PBE gives a substitutional Zn impurity at the Ga site (site 1 of 4) in rhombohedral ordered GaP₀.₂₅As₀.₇₅ in R3m (-0.5% (0001) biaxial strain ({111} of the parent cubic lattice), 1 out of 16 replaced) a lattice constant a of 4.001 Å, a c of 39.52 Å, an average distance from the impurity site to the 4 nearest atoms of 2.421 Å and a volume change per atom of 0.194 %.
PBEsol gives In4GaSb5 in R3m a lattice constant a of 4.556 Å and a c of 55.78 Å.
PBE+D3(BJ) predicts that monoclinic W₂MoS₃Se₃ in Cm has a lattice constant a of 16.70 Å, a unit-cell parameter b of 3.221 Å, a c of 6.494 Å, a density of 7.933 g/cm3, a mean distance to the closest neighbouring atom of 2.442 Å and an angle between the a and c axes of the conventional cell of 107.2 degrees.
PBEsol predicts that orthorhombic ruthenium nickel silicide (RuNi₂Si₆) in Immm has a lattice constant a of 3.808 Å, a unit-cell parameter b of 5.527 Å and a c of 11.58 Å.
PBE predicts that GeSi11 in Cm has a lattice constant a of 12.89 Å, a unit-cell parameter b of 3.889 Å and a c of 10.99 Å.
PBEsol gives a substitutional Sb impurity at the Mo site in hexagonal titanium molybdenum nitride (TiMoN₂) in P6̄m2 (x_Sb = 11.1%) a lattice constant a of 2.861 Å, a c of 5.531 Å, an average distance from the impurity site to the 6 nearest atoms of 2.277 Å and a volume change per atom of 1.748 %.
PBEsol gives a substitutional Cu impurity at the Au site (6-fold site) in monoclinic intermetallic Au₂Pb in C2/m (+2.4% (110) epitaxial strain, dopant fraction 1/24) (remark: doubtful: the cells may differ in a second way, such as a distortion that only some of them made, so their differences needn't come from the stated change) a lattice constant a of 9.820 Å, a c of 5.417 Å, an average distance from the impurity site to the 6 nearest atoms of 2.642 Å and a volume change per atom of -1.054 %.
PBE predicts that a sheet of ordered SnS₁.₂₅Se₀.₇₅ has a lattice constant a of 3.760 Å, a unit-cell parameter b of 13.00 Å, a mean distance to the closest neighbouring atom of 2.629 Å, a thickness d from the bottommost to the topmost atom of 3.314 Å and an average bond length from Se to its 3 closest atoms of 2.718 Å.
PBEsol predicts that trigonal gallium aluminum antimonide (GaAl₂Sb₃) in P3m1 has a lattice constant a of 4.350 Å, a c of 10.65 Å, a density of 4.653 g/cm3, a mean distance to the closest neighbouring atom of 2.659 Å and a minimum distance between any two atoms of 2.649 Å.
r2SCAN gives a substitutional Nb impurity at the W site in hexagonal WSi₂ in P6₂22 (1 out of 9) a lattice constant a of 4.613 Å, a c of 6.573 Å, an average distance from the impurity site to the 10 nearest atoms of 2.634 Å and a volume change per atom of 0.857 %.
PBE predicts that Cs2AgCrCl6 in P-3m1 has a lattice constant a of 7.378 Å and a c of 6.642 Å.
PBEsol gives thortveitite-type Cd2As2O7 in C2/m a lattice constant a of 6.983 Å, a unit-cell parameter b of 9.097 Å, a c of 4.906 Å, a density of 5.293 g/cm3, a mean distance to the closest neighbouring atom of 1.800 Å and an angle between the a and c axes of the conventional cell of 101.6 degrees. Measurements on it find a = 6.945, b = 9.037, c = 4.853 Å (X-ray diffraction, on the paper's own axes).
r2SCAN predicts that tetragonal strontium palladium germanide (SrPd₂Ge₂) in I4/mmm has a lattice constant a of 4.403 Å and a c of 10.28 Å. When it is measured, a = 4.409, c = 10.127 Å (X-ray diffraction).
rev-vdW-DF2 gives trigonal Sn₂PtSSe₅ in P3m1 a lattice constant a of 3.801 Å and a c of 17.04 Å.
PBEsol gives a substitutional P impurity at the B site in hexagonal rhodium boride (RhB) in P6₃/mmc (1 out of 16) a lattice constant a of 3.409 Å, a c of 4.048 Å, an average distance from the impurity site to the 8 nearest atoms of 2.252 Å and a volume change per atom of 2.247 %.
LDA gives rhombohedral TaNbCN in R3m a lattice constant a of 3.111 Å and a c of 15.29 Å.
PBEsol predicts that Si substituting for Ga (site 3 of 5) in Ga5AlAs6 in P3m1 (1 in 20) has a lattice constant a of 4.033 Å, a c of 19.69 Å, an average distance from the impurity site to the 4 nearest atoms of 2.415 Å and a volume change per atom of 0.421 %.
r2SCAN predicts that LaFeSi in P4/nmm has a lattice constant a of 4.081 Å and a c of 7.239 Å. In experiments on it, a = 4.052, c = 7.179 Å (Cu2Sb type).
PBE+D3(BJ) gives trigonal TiSn₂S₃Se₃ in P3m1 a lattice constant a of 3.660 Å and a c of 17.58 Å.
PBE predicts that orthorhombic NaGe₃P₃ in Pmc2₁ has a lattice constant a of 3.666 Å, a unit-cell parameter b of 8.501 Å and a c of 10.54 Å. Experiment gives it a = 3.628, b = 8.407, c = 10.332 Å (93 K, diffraction, on the paper's own axes).
PBE+D3(BJ) predicts that monoclinic niobium tungsten tin sulfide (NbWSn₂S₈) in Cm has a lattice constant a of 12.24 Å, a unit-cell parameter b of 6.827 Å, a c of 6.244 Å, a density of 5.220 g/cm3, a mean distance to the closest neighbouring atom of 2.442 Å and an angle between the a and c axes of the conventional cell of 110.1 degrees.
PBE gives a substitutional Cr impurity at the Fe site in B2 CoFe (1 out of 16) a lattice constant a of 2.848 Å, an average distance from the impurity site to the 8 nearest atoms of 2.482 Å and a volume change per atom of 0.233 %.
PBEsol gives trigonal yttrium lutetium oxide (YLuO₃) in P3m1 a lattice constant a of 3.583 Å, a c of 5.716 Å, a density of 8.148 g/cm3, a mean distance to the closest neighbouring atom of 2.223 Å and a minimum distance between any two atoms of 2.133 Å.
PBE predicts that trigonal intermetallic LiCu₃In₂ in P3̄m1 has a lattice constant a of 4.247 Å and a c of 14.47 Å.
PBEsol gives CdGeP2 in R3m a lattice constant a of 4.011 Å, a c of 19.64 Å, a density of 4.497 g/cm3, a mean distance to the closest neighbouring atom of 2.362 Å and a minimum distance between any two atoms of 2.254 Å. In the lab, CdGeP2 (chalcopyrite, I-42d) shows a density of 4.48 g/cm³.
r2SCAN predicts that rhombohedral scandium indium oxide (ScIn₃O₆) in R3 has a lattice constant a of 5.472 Å, a c of 14.55 Å, a density of 6.408 g/cm3, a mean distance to the closest neighbouring atom of 2.109 Å and an average bond length from In to its 6 closest atoms of 2.199 Å.
PBE gives a sheet of HfTiS₂Se₂ a lattice constant a of 3.601 Å, a unit-cell parameter b of 6.230 Å and a thickness d from the bottommost to the topmost atom of 3.028 Å.
PBEsol predicts that a sheet of HfZrS₂Te₂ has a lattice constant a of 3.625 Å, a unit-cell parameter b of 6.520 Å, a mean distance to the closest neighbouring atom of 2.648 Å, a thickness d from the bottommost to the topmost atom of 3.868 Å and an average bond length from Te to its 3 closest atoms of 2.880 Å.
r2SCAN predicts that Sn substituting for In (site 3 of 3) in In5Ga2AlSb8 in Amm2 (20% Sn) has a lattice constant a of 4.591 Å, a unit-cell parameter b of 18.13 Å, a c of 12.82 Å, an average distance from the impurity site to the 4 nearest atoms of 2.877 Å and a volume change per atom of 1.763 %.
PBEsol gives Sb substituting for Si (3-fold site) in Si2CGe in R3m (12.5% Sb) a lattice constant a of 3.578 Å, a c of 17.51 Å, an average distance from the impurity site to the 3 nearest atoms of 2.384 Å and a volume change per atom of 10.38 %.
PBEsol gives a substitutional Nb impurity at the Ta site in hexagonal tantalum lead sulfide (TaPbS₂) in P6₃/mmc (x_Nb = 12.5%) (remark: doubtful: differences from other cells or methods may come from unequal k-meshes, smearings or other settings) a lattice constant a of 3.328 Å, a c of 17.77 Å and a volume change per atom of 0.259 %.
PBEsol gives Hg substituting for Cd in LiCdC12 in P6/mmm (1 in 4) a lattice constant a of 4.285 Å, a c of 10.63 Å, an average distance from the impurity site to the 12 nearest atoms of 3.730 Å and a volume change per atom of -0.221 %.